crystal, space group, case, observed, method, average volume per atom [Å³/atom]
hexagonal K5AgSe3, P-62m, -, -, PBEsol, 35.7
corundum-type In2O3, R-3c, -0.5% (10-10) biaxial strain, unstrained In2O3 (R-3c): volume = 12.61 Å³/atom (diffraction), PBE, 13.2
cubic Rb2AgSbCl6, Fm-3m, +1.2% (111) biaxial strain, -, LDA, 27.8
cubic Laves phase HfW2, -, -, volume = 18.08 Å³/atom (diffraction), LDA, 17.5
tetragonal BeAu2, I4/mmm, -, -, optB88-vdW, 14.5
Sn2Si3C4Ge, Cm, +3% biaxial strain in the (001) plane, -, r2SCAN+rVV10, 15.1
Ga2TeSe, P63mc, -, -, r2SCAN+D3(BJ), 27.4
CaCdCo4O8, F-43m, +1% biaxial strain in the (001) plane, -, SevenNet-0 (machine-learned potential), 11.0
monoclinic Li6S2HCl, C2, -, -, PET-OMat-S (machine-learned potential), 17.1
orthorhombic WMoN2, Pmm2, -, -, r2SCAN, 10.2
rhombohedral Co3Cu4, R-3m, -, -, PET-OMat-S (machine-learned potential), 11.4
rutile TiO2, -, -1.5% (100) biaxial strain, unstrained TiO2 (P42/mnm): volume = 10.38 Å³/atom (diffraction), LDA, 10.0
rhombohedral BiSb3S2Te4, R3m, +1.2% (001) biaxial strain, -, PET-OMat-S+D3(BJ) (machine-learned potential), 29.9
triclinic NiTe2V2O10, P-1, -, "volume = 11.92 Å³/atom (293 K, diffraction)", PBE+U, 12.3
orthorhombic Pb4SSeTe2, Pmm2, +1.6% (001) biaxial strain, -, GFN1-xTB (tight binding), 27.8
tetragonal Mg2HfZrO6, I4/m, -, -, SevenNet-0 (machine-learned potential), 12.7
pilsenite (Bi4Te3), -, -, volume = 34.22 Å³/atom (diffraction), rVV10, 36.3
monoclinic Ga2GeSiO7, Cm, -, -, PBE, 11.5
Ag, -, -, "volume = 17.05 Å³/atom (293 K, diffraction)", PBEsol, 16.6
trigonal MgZnSSe, P3m1, +2.4% (0001) biaxial strain, -, PBEsol, 23.1
rhombohedral Si2VMo2N5, R3m, -1.5% [0001] uniaxial strain, -, PBEsol, 8.7
wurtzite GaN, P63mc, -1.5% biaxial strain in the (11-20) plane, unstrained GaN (P63mc): volume = 11.52 Å³/atom (diffraction), SCAN, 11.2
cubic SrSnO3, Pm-3m, at 10 gigapascals, SrSnO3 (Pnma) at ambient pressure: volume = 13.13 Å³/atom (diffraction), PBEsol, 12.7
trigonal InGa3Te4, P3m1, -, -, rev-vdW-DF2, 31.9
hexagonal WC, P63/mmc, -, WC (P-6m2): volume = 10.32 Å³/atom (diffraction), PET-MAD-S 1.6 (machine-learned potential), 10.5
orthorhombic Eu3Co3Ga, Cmcm, -, -, PBE+U, 21.9
orthorhombic La2TiO5, -, -, "volume = 15.46 Å³/atom (293 K, diffraction)", PET-MAD-S 1.6 (machine-learned potential), 15.5
tetragonal Li2Fe2PAs, P4mm, +3% (110) biaxial strain, -, PBEsol, 14.4
trigonal Ba2TiNbS6, P-3m1, -2.4% [1-100] uniaxial strain, -, PBEsol, 22.1
Mo2SSe2Te, P3m1, -, -, rev-vdW-DF2, 20.8
orthorhombic Zr2TiC3, Immm, -, -, MACE-MPA-0 (machine-learned potential), 12.4
hexagonal AlIn3N4, P-6m2, -, -, PBE+D3(BJ), 18.5